formula; space group; method; remark; result; expt.
Nb3O8; Pmma, no. 51; HSE06; -; calculated gap of one spin 3.52 eV; -
Ga4CdBaO8; Imm2, no. 44; r2SCAN; -; mean electron mass 0.32 m_e; -
CuHg2InS4; Pmn21; HSE06 + spin-orbit coupling; -; mean electron mass 0.10 m_e; -
Al7Ag5Y; Imm2, no. 44; r2SCAN; -; "colour CIELAB (L*) 83; colour CIELAB (a*) 1; colour CIELAB (b*) -2; colour CIELAB (C*) 2"; -
Fe4CaBaO8; P-31m, no. 162; r²SCAN+U; -; "hole mass (in the ab plane) 7.6 m_e; hole mass (along c) 3.9 m_e"; -
Co5Sc12Sb; Immm, no. 71; r2SCAN; -; "magnetisation 0.007 T; spin polarisation at Fermi level -1 %"; -
AlCo2Nd2; Immm, no. 71; r2SCAN; -; "interband ε2 (0.5 eV) 45; interband ε2 (0.75 eV) 39; interband ε2 (1 eV) 39; interband ε2 (1.25 eV) 34; interband ε2 (1.5 eV) 28; interband ε2 (2 eV) 19"; -
Zn4Au3AgSr2; P-4m2, no. 115; r2SCAN; -; "absorption of a small sphere in water (400 to 700 nm) 22 μm²/μm³; absorption of a small sphere in water (700 to 1350 nm) 3.6 μm²/μm³"; -
Ir4PrB4; P4_2/n, no. 86; r2SCAN; -; "reflectance (450 nm) 45 %; reflectance (550 nm) 48 %; reflectance (633 nm) 48 %; reflectance (650 nm) 48 %"; -
InSn2VCl8; P-1; r²SCAN+U+rVV10; -; net moment 0.17 μB/atom; -
ZnCuLaCa; F-43m, no. 216; r2SCAN; -; "shear modulus 24.7 GPa; Young's modulus 63.3 GPa; Poisson ratio 0.28; density 5.28 g/cm³; hydrostatic bulk modulus 48.1 GPa; universal anisotropy index 0.03"; -
Hf4N3; C2/m, no. 12; r2SCAN; -; energy of formation -1.63 eV/atom; -
AuGeSb; C2; r²SCAN+rVV10; -; "colour CIELAB (L*) 81; colour CIELAB (a*) 1; colour CIELAB (b*) -1; colour CIELAB (C*) 2"; -
Cd2P3I; C2/c, no. 15; r2SCAN; -; volume 24.2 Å³/atom; Cd2P3I (Cc): volume 23.74 Å³/atom (diffraction)
Ag2ScY; P4/mmm, no. 123; r2SCAN; -; "plasma frequency 4.59 eV; rms Fermi velocity 5.20 ×10⁵ m/s; resistivity times mean free path 12.7 ×10⁻¹⁶ Ω m²; lowest plasma frequency 3.89 eV; highest plasma frequency 4.90 eV; resistivity times mean free path along best axis 11.5 ×10⁻¹⁶ Ω m²"; -
CuCmOS; P4/nmm, no. 129; r²SCAN shifted to the HSE06 gap; -; "refractive index at 589 nm (across c) 2.84; refractive index at 589 nm (along c) 2.70"; -
Cd2CuCs3Cl9; C2/m, no. 12; r²SCAN+U+rVV10; -; "electrons per atom (filled shells, Cs 5p) 6.0; band centre from the valence band top (filled shells, Cs 5p) -6.02 eV; electrons per atom (filled shells, Cu 3d) 9.3; band centre from the valence band top (filled shells, Cu 3d) -3.44 eV; electrons per atom (filled shells, Cd 4d) 10; band centre from the valence band top (filled shells, Cd 4d) -7.06 eV"; -
Mg2PdH4; C2/c; r²SCAN + spin-orbit coupling; -; "valence spin splitting 0.00 meV; valence spin splitting coefficient α 0.00 eV Å; conduction spin splitting 0.00 meV; conduction spin splitting coefficient α 0.00 eV Å"; -
Ga7Pt12La2; P-6, no. 174; r2SCAN; -; calculated band gap 0.00 eV; -
BiSn2La6Te3; C2/m, no. 12; r²SCAN+rVV10; -; states at Fermi level with spin-orbit coupling 0.25 per eV per atom; -
InIrMg2; P6_3/mmc, no. 194; r2SCAN; -; "electrons per atom (filled shells, Ir 5d) 8.5; band centre from the Fermi level (filled shells, Ir 5d) -2.37 eV; electrons per atom (filled shells, In 5s) 1.4; band centre from the Fermi level (filled shells, In 5s) -6.08 eV; electrons per atom (filled shells, In 5p) 2.7; band centre from the Fermi level (filled shells, In 5p) -3.13 eV"; -
AuSnPSe3; P-1; r²SCAN+rVV10; -; "elastic constant (C45) 0.3 GPa; elastic constant (C46) -1.0 GPa; elastic constant (C56) -3.9 GPa"; -
SrMg2GaGe; I4mm; r2SCAN; -; states at the Fermi level 0.26 per eV per atom; -
Hg2AgRb3Cl8; P-3m1, no. 164; r²SCAN+rVV10; -; distance to the next valence band 0.00 eV; -
Sr5Si3; I4/mcm, no. 140; r2SCAN; metallic, and in good metals electrons carry most of the heat; "bulk over shear modulus 1.43; longitudinal sound speed 4.43 km/s; transverse sound speed 2.67 km/s; mean sound speed 2.95 km/s; Debye temperature 275 K; minimum lattice thermal conductivity 0.53 W/(m K)"; -
Al2Sc; P6_3/mmc, no. 194; r2SCAN; -; "nearest neighbours (Al–Al) 2.60 Å; nearest neighbours (Sc–Al) 3.11 Å"; -
InNb2Ti4; C2/m, no. 12; r2SCAN; -; "electrons per atom (filled shells, In 5p) 2.7; band centre from the Fermi level (filled shells, In 5p) -2.81 eV"; -
Bi2Ge3O9; P63/m; r2SCAN; -; "bulk over shear modulus 1.43; longitudinal sound speed 3.96 km/s; transverse sound speed 2.38 km/s; mean sound speed 2.63 km/s; Debye temperature 318 K; minimum lattice thermal conductivity 0.80 W/(m K)"; -
Au2Ca; P6_3/mmc, no. 194; r2SCAN; -; states at Fermi level with spin-orbit coupling 0.33 per eV per atom; -
Au4Y3Ge2Si2; Immm, no. 71; r2SCAN; -; states at the Fermi level 0.17 per eV per atom; -
Sr3Ca4Sn3N2; Cmmm; r2SCAN; -; "elastic constant (C11) 96.9 GPa; elastic constant (C12) 29.5 GPa; elastic constant (C13) 21.3 GPa; elastic constant (C22) 80.0 GPa; elastic constant (C23) 20.1 GPa; elastic constant (C33) 104 GPa"; -
GaBa; P-1, no. 2; r2SCAN; -; volume 33.5 Å³/atom; -